With PBE, we obtain for TiSiO4 (titanium orthosilicate) (P2) (+3% strain applied along the [001] axis) a theoretical lowest direct band-gap energy E_dir of 3.975 eV. With r²SCAN, we obtain for Pb2SnSe3 (P-3m1) (at 4 GPa) an atomic volume of 26.9 Å^3/atom. Calculations on inverse spinel Co2SnO4 (Imma) with PBE+U yield a magnetization M of 0.00 Bohr magnetons per atom. Calculations on Fe2SSe (P4/nmm) (-1.5% biaxial strain parallel to (001)) with rev-vdW-DF2 (remark: doubtful) yield an atomic volume of 16.7 Å^3/atom. With PBE, we obtain for CaHfAu8Sb4 (C2/m) a formation energy from the elements of -0.18 eV atom⁻¹. Calculations on cuprite copper(I) oxide (+3% strain applied along the [111] axis) with PET-MAD-S 1.6 (machine-learned potential) yield an E_strain of 0.786 meV per atom and a uniaxial stress (tension positive) of 0.600 GPa. With PBE, we obtain for GeTi3O8 (Cmmm) an atomic volume of 10.5 Å^3/atom. With PBEsol, we obtain for Zn2SnO4 (Pbam) (+0.5% biaxial strain in the (001) plane) (remark: doubtful) a reciprocal of the direction-averaged inverse hole effective mass of 4.243 m0. Calculations on Ni4Cu5Sn3 (P3m1) with PET-OMat-S (machine-learned potential) yield a lowest Γ-point phonon frequency excluding acoustic modes (imaginary reported as negative) of 43.85 cm^-1. With WC, we obtain for AuPd (P4/mmm) (lattice fixed to that of AuCu) a mean density of states in a window of roughly ±0.2 eV centred on E_F of 0.719 states/eV per atom. Calculations on Ge2ZrTiO6 (P4mm) with PBEsol yield an atomic volume of 12.9 Å^3/atom. Calculations on TaWMoP3 (P3m1) with r²SCAN yield a mean density of states in a window of roughly ±0.2 eV centred on E_F of 0.420 states/eV per atom. With PBE, we obtain for Be12Ta (I4/mmm) an elastic stiffness constant C33 of 260.2 GPa and an elastic stiffness constant C44 of 150.9 GPa. With r²SCAN, we obtain for Sr2SnPbO6 (P4mm) (remark: doubtful: it includes the strain energy of another functional's geometry) an energy per atom referenced to the Pmm2 structure of 0.57 meV per atom. Calculations on Sn2Ge5Si (I-42m) with PBEsol yield a cell parameter a of 5.851 Å, a cell length c of 11.78 Å, a calculated density of 5.178 g/cm³, an average nearest-neighbor distance of 2.491 Å, a shortest Si–neighbor distance in the first coordination shell of 2.441 Å and a distance from silicon to the furthest atom in its first coordination sphere of 2.441 Å. With rev-vdW-DF2, we obtain for a sheet of GeSc2Te4 (+2.4% in-plane biaxial strain) an E_strain of 7.202 meV per atom and a mean normal membrane stress (tension positive) of 2.550 N/m. With PBE, we obtain for Ta (Im-3m) (+1.12% shear strain between [110] and [001]) a mean density of states in a window of roughly ±0.2 eV centred on E_F of 1.351 states/eV per atom, an average band velocity magnitude at E_F of 5.857 10⁵ m/s, an E_strain of 0.509 meV per atom and a τ_shear of 0.847 GPa. Calculations on Al3As2Sb (P3m1) (+0.5% biaxial strain parallel to (10-10)) with r²SCAN yield a cell length c of 10.19 Å, a calculated density of 3.878 g/cm³, an average nearest-neighbor distance of 2.498 Å, a shortest Al–neighbor distance in the first coordination shell of 2.469 Å, a distance from aluminum to the furthest atom in its first coordination sphere of 2.669 Å and a perpendicular strain ε_⊥ along the (10-10) normal of -0.309 %. Calculations on Ir2PdNiGe4 (Pm) with PBEsol yield a mean density of states in a window of roughly ±0.2 eV centred on E_F of 0.234 states/eV per atom. Calculations on Cd2SSe (P4/mmm) (-1.6% strain applied along the [001] axis) with HSEsol (remark: doubtful: the step to a band edge, which was taken from another method's bands, may not hold here) yield a theoretical lowest direct band-gap energy E_dir of 1.355 eV. Experimentally, unstrained HfSiO4 (I41/amd) has a volume of 10.73 Å³/atom (diffraction). With PET-OMat-S (machine-learned potential), we obtain for HfSiO4 (hafnium orthosilicate) (Cmmm) (-0.75% strain applied along the [001] axis) an atomic volume of 10.3 Å^3/atom. With PBEsol, we obtain for Cu3In5Sn3Sb (Amm2) a calculated density of 7.384 g/cm³, an average nearest-neighbor distance of 2.729 Å, a cell parameter a of 4.480 Å, a length of lattice vector b of 9.291 Å, a cell length c of 13.43 Å and a mean distance between the copper site and the 8 closest atoms of 2.762 Å. Calculations on GeBi3SbTe7 (P3m1) (-1.5% biaxial strain parallel to (0001)) with rev-vdW-DF2 yield a theoretical energy band gap of 0.40 eV. With r²SCAN, we obtain for In3AlP3As (P3m1) (+1.5% uniaxial strain along [0001], other dimensions held) an average nearest-neighbor distance of 2.510 Å, a shortest In–neighbor distance in the first coordination shell of 2.550 Å and a distance from indium to the furthest atom in its first coordination sphere of 2.657 Å. Calculations on PtPdSi2 (Pmn2_1) (uniaxial ε_[100] = -3%, ε_⊥ = 0) with LDA yield an average nearest-neighbor distance of 2.409 Å, a shortest Pd–neighbor distance in the first coordination shell of 2.405 Å and a distance from palladium to the furthest atom in its first coordination sphere of 2.866 Å. Calculations on YScAlN3 (P3m1) with PET-OMAD-S (machine-learned potential) (remark: without LO-TO splitting) yield an ω_max(Γ) of 675 cm^-1. Calculations on ZrO2 (zirconium dioxide) (P4_2/nmc) (+1.2% strain applied along the [001] axis) with PBEsol yield a strain averaged over the two transverse directions of -0.129 %. With TPSS, we obtain for NbMoN2 (P-3m1) (-2% strain applied along the [0001] axis) a mean density of states in a window of roughly ±0.2 eV centred on E_F of 0.378 states/eV per atom. With rev-vdW-DF2, we obtain for hcp Ru (P63/mmc) (+0.75% biaxial strain in the (0001) plane) a lowest Γ-point phonon frequency excluding acoustic modes (imaginary reported as negative) of 193.0 cm^-1. With GFN1-xTB (tight binding), we obtain for Ga2PAs (P-4m2) (on the lattice of In2PAs) (remark: without LO-TO splitting) an ω_max(Γ) of 231 cm^-1. Calculations on GaAl2N3 (P3m1) (+1% biaxial strain parallel to (11-20)) with PBEsol yield a cell parameter a of 3.144 Å, a cell length c of 7.727 Å, a calculated density of 4.193 g/cm³, an average nearest-neighbor distance of 1.911 Å, a shortest N–neighbor distance in the first coordination shell of 1.901 Å and a distance from nitrogen to the furthest atom in its first coordination sphere of 1.969 Å. Calculations on TmLa (P-6m2) with MACE-MPA-0 (machine-learned potential) (remark: without LO-TO splitting) yield an ω_max(Γ) of 48 cm^-1.